With LAK, we obtain for the (11-20) face of rhombohedral GaAlSb2 (space group R3m) (8.7 Å film) a calculated smallest valence-to-conduction band gap at the same k-point of 1.383 eV.

With HSE06@PBE, we obtain for the (10-10) face of trigonal lutetium(III) fluoride (space group P-3m1) (13.2 Å film) a calculated smallest valence-to-conduction band gap at the same k-point of 9.908 eV.

With DFT (PBE), we obtain for the (110) face of CsCl-type caesium auride (space group Pm-3m) (15.5 Å film) a calculated smallest valence-to-conduction band gap at the same k-point of 1.411 eV.

With HSE06@PBE, we obtain for a 2D sheet of trigonal Hf3ZrSe8 (space group P-3m1) (1 layer) a calculated smallest valence-to-conduction band gap at the same k-point of 1.259 eV.

With PBE0@PBE, we obtain for monoclinic Cd2Sn3O8 (space group C2/m) a calculated smallest valence-to-conduction band gap at the same k-point of 3.545 eV.

In experiments on bulk CaCl2 (Pnnm), the band gap is 10.5 eV (single crystal, XPS and quantum yield). With DFT (PBEsol), we obtain for the (111) face of cubic calcium dichloride (space group Fm-3m) (15.3 Å film) a calculated smallest valence-to-conduction band gap at the same k-point of 4.913 eV.

Experiment gives bulk SiO2 (P42/mnm) an optical gap of 8.75 eV (single crystal, 290 K, optical absorption threshold). With HSE06@PBE, we obtain for the (110) surface of orthorhombic tridymite (SiO2) (space group C2221) (8.8 Å film) a calculated smallest valence-to-conduction band gap at the same k-point of 4.517 eV.

Calculations on the (11-20) surface of TlBiSeTe (space group R3m) (6.5 Å film) with DFT-LDA yield a calculated smallest valence-to-conduction band gap at the same k-point of 0.387 eV.

Calculations on CdZnCl4 (space group C2/m) with r²SCAN+D3(BJ) yield a calculated smallest valence-to-conduction band gap at the same k-point of 4.499 eV.

Calculations on the (11-20) surface of α-LiAlO2 (space group R-3m) (12.7 Å film) with PW91 yield a calculated smallest valence-to-conduction band gap at the same k-point of 3.575 eV.

With DFT (PBE), we obtain for Ga2AlP3 (space group I-4m2) a calculated smallest valence-to-conduction band gap at the same k-point of 1.835 eV.

With DFT (PBEsol), we obtain for the (010) face of monoclinic GeSi2C2Sn (space group Cm) (7.0 Å film) a calculated smallest valence-to-conduction band gap at the same k-point of 0.429 eV.

With HSE06@PBE, we obtain for the (0001) face of beta-trigermanium tetranitride (6.2 Å film) a calculated smallest valence-to-conduction band gap at the same k-point of 2.403 eV.

With DFT (PBE), we obtain for the (10-10) surface of PbSn2SSe2 (space group P-3m1) (3.6 Å film) a calculated smallest valence-to-conduction band gap at the same k-point of 0.331 eV.

Measurements on GaP0.8As0.2 (alloy, F-43m) find a smallest direct gap of 2.44 eV (polycrystal, 1e+17 carriers per cm³, 300 K, electroreflectance). With HSE06@PBE, we obtain for the (010) face of monoclinic Ga5P4As (space group Cm) (5.8 Å film) a calculated smallest valence-to-conduction band gap at the same k-point of 1.502 eV.

With B3LYP, we obtain for the (11-20) surface of In3P2As (space group P3m1) (4.3 Å film) a calculated smallest valence-to-conduction band gap at the same k-point of 2.732 eV.

With DFT (PBE), we obtain for the (110) surface of Na2BrF (space group P4/mmm) (8.4 Å film) a calculated smallest valence-to-conduction band gap at the same k-point of 4.392 eV.

Measurements on bulk ZnS (2H, P63mc) find a band gap of 3.91 eV (2 K, gap at Gamma). Calculations on the (10-10) surface of wurtzite ZnS (space group P63mc) (16.7 Å film) with DFT (PBE) yield a calculated smallest valence-to-conduction band gap at the same k-point of 2.155 eV.

With HSE06@PBE, we obtain for the (11-20) face of rhombohedral BeZnSTe (space group R3m) (7.8 Å film) a calculated smallest valence-to-conduction band gap at the same k-point of 2.891 eV.

As measured, bulk YN (Fm-3m) has a smallest direct gap of 1.45 eV (powder, optical absorption edge). Calculations on the (110) face of rock-salt yttrium(III) nitride (space group Fm-3m) (6.9 Å film) with DFT (PBEsol) yield a calculated smallest valence-to-conduction band gap at the same k-point of 0.976 eV.

Calculations on the (11-20) face of trigonal SnSi5 (space group P3m1) (6.0 Å film, hydrogen-capped) with HSE06@PBE yield a calculated smallest valence-to-conduction band gap at the same k-point of 2.105 eV.

Measurements on bulk ZrTiO4 (alloy, Pbcn) find a band gap of 3.65 eV (diffuse reflectance at room temperature). Calculations on the (100) surface of ZrTiO4 (space group C2/m) (10.1 Å film) with HSE06 hybrid DFT yield a calculated smallest valence-to-conduction band gap at the same k-point of 3.596 eV.

Calculations on a 2D sheet of monoclinic W2MoS3Se3 (space group Cm) (2 layers) with r²SCAN+rVV10 yield a calculated smallest valence-to-conduction band gap at the same k-point of 1.550 eV.

With HSE06@PBE, we obtain for the (11-20) surface of PbSb2O6-type CaSb2O6 (space group P-31m) (5.3 Å film) a calculated smallest valence-to-conduction band gap at the same k-point of 3.596 eV.